First-principles data

CdGaAsSe [No. 160]
functional: PBEsol
remark: without LO-TO splitting
top optical phonon: 245 cm⁻¹

ZrTiO4 [Pmmm]
functional: HSEsol
theoretical band gap: 3.29 eV
experiment: ZrTiO4 (alloy, Pbcn): band gap 3.65 eV (diffuse reflectance at room temperature)